Calculations on Ba2FeUO6 (space group Fm-3m) with DFT-r2SCAN yield a volume of 14.7 Å³/atom. Measurements on Ba2FeUO6 (Fm-3m) find a volume of 14.61 Å³/atom (diffraction).
Calculations on a (22-1) slab of Mg3Ag7Hg2 (space group C2/m) with DFT-r2SCAN yield a work function of 4.29 eV.
Calculations on Sr4Zr3O10 (space group I4/mmm) with DFT-r2SCAN yield a formation energy of -3.48 eV/atom.
Calculations on Y2CoRu3 (space group R-3m) with DFT-r2SCAN yield a shear modulus of 36 GPa and a Young's modulus of 102 GPa.
With DFT-r2SCAN, we obtain for Ba2Sr(BO3)2 (space group C2/m) a formation energy of -3.05 eV/atom.
With DFT-r2SCAN, we obtain for SrRu3O9 (space group P21/m) a density of 5.60 g/cm³, an energy above competing phases of 53 meV/atom, a cohesive energy of 4.94 eV/atom and a states at Fermi level of 0.38 per eV per atom.
Calculations on MgTe (space group Fm-3m) with AFQMC on cohesion (with the RPA's size correction) yield a cohesive energy by AFQMC of 3.01 eV per atom and a share of the cohesive energy that comes from correlation of 40.8 %. In experiments on MgTe (phase not stated), the cohesive energy is 571 kJ/mol, or 2.96 eV per atom (heats of formation).
Calculations on Magnéli phase tetravanadium heptoxide (double counting: fixed, bands: pbesol, kelvin: 600) with PBEsol+DMFT at 600 K with a fixed double counting yield a magnetic ions' share of the states at the poorer edge of the gap by DMFT, taken as 0 if there is no gap or a wide band sets it of 0.00 %.
With the relaxation of a second structure type (r²SCAN+rVV10), we obtain for ZrPdSn (space group F-43m) a calculated change of the functional's gap to the PbFCl-type form of -0.56 eV and a change of volume to the PbFCl-type form of -6.0 %.
Calculations on BaCr2O4 (space group Pmmn) with DFT-HSE06 yield a volume of 13.4 Å³/atom. As measured, BaCr2O4 (Pmmn) has a volume of 13.37 Å³/atom (diffraction).
Calculations on ZrCuSiAs (space group P4/nmm) with optB86b-vdW yield a density of 6.65 g/cm³, an energy above competing phases of -13 meV/atom and a states at Fermi level of 0.16 per eV per atom.
With DFT-HSE06, we obtain for BaTa6O16 (space group Amm2) a calculated band gap of 3.72 eV.
Calculations on Hf4C3 (space group R-3m) with DFT-r2SCAN yield a volume of 14.2 Å³/atom.
With DFT-r2SCAN, we obtain for TiMoGe (space group Pnma) a bulk modulus of 185 GPa.
With HSE06 with spin-orbit coupling, we obtain for InGeSe (space group R-3m) an excess of the least direct gap over the band gap by HSE06 with spin-orbit coupling of 0.00 eV and a narrowing of HSE06's band gap by spin-orbit coupling of 0.03 eV.
Calculations on TaFeP (space group Pnma) with DFT-r2SCAN yield a bulk modulus of 285 GPa.